rock-salt PbS by LDA => Poisson's ratio (Hill) 0.268, longitudinal acoustic velocity (polycrystalline average) 3.805 km s⁻¹, polycrystalline shear wave velocity 2.141 km s⁻¹, elastic Debye temperature θD 241.9 K; vs lab value: Poisson's ratio 0.28 (galena, isotropic mean value for mineral), longitudinal speed of sound 3.65 km/s (from the elastic moduli and density), transverse speed of sound 1910 m/s, or 1.91 km/s (NaCl type), Debye temperature 227 K (cubic, single crystal)
YGa3 (space group Pm-3m), in the YAl3 lattice by optB88-vdW => Poisson's ratio (Hill) 0.276, longitudinal acoustic velocity (polycrystalline average) 4.292 km s⁻¹, polycrystalline shear wave velocity 2.387 km s⁻¹, elastic Debye temperature θD 294.4 K
zinc-blende Si0.5Ge0.5 by r2SCAN => Poisson's ratio (Hill) 0.204, empirically predicted hardness HV 9.542 GPa, longitudinal acoustic velocity (polycrystalline average) 6.598 km s⁻¹, polycrystalline shear wave velocity 4.022 km s⁻¹, elastic Debye temperature θD 476.3 K
Cs2RuCl6 (space group Fm-3m) by PBEsol => Poisson's ratio (Hill) 0.281, longitudinal acoustic velocity (polycrystalline average) 2.386 km s⁻¹, polycrystalline shear wave velocity 1.317 km s⁻¹, elastic Debye temperature θD 142.8 K
CdSc2O4 (space group Fd-3m) by PBE => Poisson's ratio (Hill) 0.323, longitudinal acoustic velocity (polycrystalline average) 6.752 km s⁻¹, polycrystalline shear wave velocity 3.451 km s⁻¹, elastic Debye temperature θD 484.5 K
Cs2NaGaF6 (space group Fm-3m) by PBE+D3(BJ) => Poisson's ratio (Hill) 0.287, longitudinal acoustic velocity (polycrystalline average) 3.728 km s⁻¹, polycrystalline shear wave velocity 2.038 km s⁻¹, elastic Debye temperature θD 264.4 K
GaP (space group F-43m), in the GaAs lattice by LDA => Poisson's ratio (Hill) 0.131, longitudinal acoustic velocity (polycrystalline average) 5.522 km s⁻¹, polycrystalline shear wave velocity 3.598 km s⁻¹, elastic Debye temperature θD 417.8 K; vs lab value: unstrained GaP (F-43m): Poisson's ratio 0.31 (single crystal), longitudinal speed of sound 6.32 km/s (298 K), transverse speed of sound 3.75 km/s; unstrained GaP (zincblende, F-43m): Debye temperature 456 K
Y3TlP4 (space group Pm-3m) by r2SCAN => Poisson's ratio (Hill) 0.271, longitudinal acoustic velocity (polycrystalline average) 5.202 km s⁻¹, polycrystalline shear wave velocity 2.916 km s⁻¹, elastic Debye temperature θD 339.0 K
arsenolite (As2O3) (space group Fd-3m) by LDA => Poisson's ratio (Hill) 0.226, longitudinal acoustic velocity (polycrystalline average) 3.019 km s⁻¹, polycrystalline shear wave velocity 1.797 km s⁻¹, elastic Debye temperature θD 241.9 K; vs lab value: As2O3 (amorphous): Poisson's ratio 0.32; As2O3 (phase not stated): Debye temperature 140 K (calorimetric, Debye fit near T = 0.3 theta)
KLaZr2O6 (space group Fm-3m) by LDA+U => Poisson's ratio (Hill) 0.279, longitudinal acoustic velocity (polycrystalline average) 7.456 km s⁻¹, polycrystalline shear wave velocity 4.129 km s⁻¹, elastic Debye temperature θD 573.0 K
Mg3GaP (space group Pm-3m) by PBE => Poisson's ratio (Hill) 0.297, longitudinal acoustic velocity (polycrystalline average) 5.195 km s⁻¹, polycrystalline shear wave velocity 2.792 km s⁻¹, elastic Debye temperature θD 323.6 K
cubic BaTiO3, input space group Pmmm, No. 47 by rigid-ion Morse (force field) => Poisson's ratio (Hill) 0.272, longitudinal acoustic velocity (polycrystalline average) 6.808 km s⁻¹, polycrystalline shear wave velocity 3.812 km s⁻¹, elastic Debye temperature θD 539.7 K; vs lab value: BaTiO3 (P4mm): Poisson's ratio 0.325 (298 K), longitudinal speed of sound 5.5 km/s (sample density 5.6 g/cm3), transverse speed of sound 2.9 km/s
rock-salt SrTe (space group Fm-3m) by LDA => Poisson's ratio (Hill) 0.252, longitudinal acoustic velocity (polycrystalline average) 3.707 km s⁻¹, polycrystalline shear wave velocity 2.134 km s⁻¹, elastic Debye temperature θD 215.8 K
RbKPtI6 (space group F-43m) by PBEsol => Poisson's ratio (Hill) 0.314, longitudinal acoustic velocity (polycrystalline average) 1.996 km s⁻¹, polycrystalline shear wave velocity 1.040 km s⁻¹, elastic Debye temperature θD 103.1 K
perovskite CsCaF3 by LDA => Poisson's ratio (Hill) 0.280, longitudinal acoustic velocity (polycrystalline average) 4.991 km s⁻¹, polycrystalline shear wave velocity 2.759 km s⁻¹, elastic Debye temperature θD 354.7 K
ScN (space group F-43m), in the InN lattice by PBE => Poisson's ratio (Hill) 0.281, longitudinal acoustic velocity (polycrystalline average) 7.157 km s⁻¹, polycrystalline shear wave velocity 3.952 km s⁻¹, elastic Debye temperature θD 518.8 K; vs lab value: unstrained ScN (Fm-3m): Debye temperature 721 K
cubic CsPbBr3 (space group Pm-3m) by PBE => Poisson's ratio (Hill) 0.313, longitudinal acoustic velocity (polycrystalline average) 2.574 km s⁻¹, polycrystalline shear wave velocity 1.344 km s⁻¹, elastic Debye temperature θD 127.4 K
La3InC (space group Pm-3m) by PBE => Poisson's ratio (Hill) 0.227, longitudinal acoustic velocity (polycrystalline average) 4.125 km s⁻¹, polycrystalline shear wave velocity 2.451 km s⁻¹, elastic Debye temperature θD 263.1 K
zinc-blende CdSe (space group F-43m) by optB86b-vdW => Poisson's ratio (Hill) 0.374, longitudinal acoustic velocity (polycrystalline average) 3.507 km s⁻¹, polycrystalline shear wave velocity 1.574 km s⁻¹, elastic Debye temperature θD 171.9 K; vs lab value: CdSe (P63mc): Poisson's ratio 0.37, longitudinal speed of sound 3.86 km/s (single crystal, 300 K, piezoelectrically active mode), transverse speed of sound 1.54 km/s (300 K), Debye temperature 181 K
BeSe (space group F-43m), in the BeS lattice by r2SCAN+D4 => Poisson's ratio (Hill) 0.300, longitudinal acoustic velocity (polycrystalline average) 6.915 km s⁻¹, polycrystalline shear wave velocity 3.698 km s⁻¹, elastic Debye temperature θD 506.5 K
SnZrO3 (space group Pm-3m), pressurized to 5 GPa by r2SCAN => Poisson's ratio (Hill) 0.308, longitudinal acoustic velocity (polycrystalline average) 7.016 km s⁻¹, polycrystalline shear wave velocity 3.697 km s⁻¹, elastic Debye temperature θD 512.1 K
cubic CsSnCl3 (space group Pm-3m) by PBEsol+D3(BJ) => Poisson's ratio (Hill) 0.326, longitudinal acoustic velocity (polycrystalline average) 3.439 km s⁻¹, polycrystalline shear wave velocity 1.747 km s⁻¹, elastic Debye temperature θD 182.4 K
diamond (C), pressurized to 1.5 GPa by PBE => Poisson's ratio (Hill) 0.071, longitudinal acoustic velocity (polycrystalline average) 18.03 km s⁻¹, polycrystalline shear wave velocity 12.26 km s⁻¹, elastic Debye temperature θD 2228 K; vs lab value: C (Fd-3m) at ambient pressure: transverse speed of sound 12.35 km/s (295 K, Voigt-Reuss-Hill average of measured elastic constants); C (diamond, Fd-3m) at ambient pressure: Poisson's ratio 0.07 (indenter), longitudinal speed of sound 18000 m/s (average value), Debye temperature 2230 K (limit as T approaches 0 K)
B3 AgCl by PBEsol => Poisson's ratio (Hill) 0.471, longitudinal acoustic velocity (polycrystalline average) 3.018 km s⁻¹, polycrystalline shear wave velocity 0.707 km s⁻¹, elastic Debye temperature θD 81.62 K; vs lab value: AgCl (Fm-3m): Debye temperature 183 K (298 K, calorimetric, room temperature fit); AgCl (cerargyrite, Fm-3m): Poisson's ratio 0.41; AgCl (rock salt, Fm-3m): longitudinal speed of sound 3.132 km/s (293 K, Hill average of single-crystal constants, ultrasonic pulse), transverse speed of sound 1.194 km/s (295 K, Hill average of single-crystal elastic constants, ultrasonic pulse)
LiH (space group Fm-3m) by PBE => Poisson's ratio (Hill) 0.074, longitudinal acoustic velocity (polycrystalline average) 10.89 km s⁻¹, polycrystalline shear wave velocity 7.386 km s⁻¹, elastic Debye temperature θD 1194 K; vs lab value: Poisson's ratio 0.089 (polycrystal, 298 K, 7Li isotope, Voigt average of single-crystal constants, ultrasound), longitudinal speed of sound 10.67 km/s (polycrystal, 298 K, 6Li isotope, ultrasound), transverse speed of sound 6.83 km/s (polycrystal, 298 K, 7Li isotope, Voigt average of single-crystal constants, ultrasound), Debye temperature 1083 K (300 K, from elastic constants, from ultrasonic elastic constants)
α-Ti3Au (space group Pm-3m) by PBE => Poisson's ratio (Hill) 0.395, longitudinal acoustic velocity (polycrystalline average) 4.578 km s⁻¹, polycrystalline shear wave velocity 1.911 km s⁻¹, elastic Debye temperature θD 250.7 K
W2IrPt (space group Pmm2) by PBE => Poisson's ratio (Hill) 0.263, longitudinal acoustic velocity (polycrystalline average) 5.226 km s⁻¹, polycrystalline shear wave velocity 2.963 km s⁻¹, elastic Debye temperature θD 394.8 K
cubic SrTiO3 (space group Pm-3m) by RPBE => Poisson's ratio (Hill) 0.222, longitudinal acoustic velocity (polycrystalline average) 7.708 km s⁻¹, polycrystalline shear wave velocity 4.609 km s⁻¹, elastic Debye temperature θD 653.3 K; vs lab value: Poisson's ratio 0.23, longitudinal speed of sound 8.029 km/s (perovskite, cubic, 298 K, Hill average of single-crystal constants, ultrasonic pulse), transverse speed of sound 4.778 km/s (perovskite, cubic, 298 K, Hill average of single-crystal constants, ultrasonic pulse), Debye temperature 689.6 K (perovskite, 298 K, from elastic constants, from room-temperature elastic constants)
IrSb3 (space group Im-3) by PBEsol => Poisson's ratio (Hill) 0.255, longitudinal acoustic velocity (polycrystalline average) 4.585 km s⁻¹, polycrystalline shear wave velocity 2.630 km s⁻¹, elastic Debye temperature θD 297.6 K; vs lab value: longitudinal speed of sound 4675 m/s (skutterudite, 298 K, ultrasonic), transverse speed of sound 2717 m/s (skutterudite, 298 K, ultrasonic), Debye temperature 303 K (skutterudite)
zinc-blende GaAs (space group F-43m) by LDA => Poisson's ratio (Hill) 0.245, empirically predicted hardness HV 6.908 GPa, longitudinal acoustic velocity (polycrystalline average) 4.994 km s⁻¹, polycrystalline shear wave velocity 2.902 km s⁻¹, elastic Debye temperature θD 341.6 K; vs lab value: Poisson's ratio 0.23, Knoop hardness 7.35 GPa (Knoop microindentation), longitudinal speed of sound 5150 m/s, transverse speed of sound 3.35 km/s (single crystal, 300 K, piezoelectrically active shear mode), Debye temperature 344 K (cubic)
ordered Ga0.25Al0.75N (space group P-43m) by PBEsol => Poisson's ratio (Hill) 0.256, empirically predicted hardness HV 17.47 GPa, longitudinal acoustic velocity (polycrystalline average) 9.382 km s⁻¹, polycrystalline shear wave velocity 5.371 km s⁻¹, elastic Debye temperature θD 806.3 K
Be5Pt (space group F-43m) by PBEsol => Poisson's ratio (Hill) 0.135, longitudinal acoustic velocity (polycrystalline average) 7.241 km s⁻¹, polycrystalline shear wave velocity 4.705 km s⁻¹, elastic Debye temperature θD 745.8 K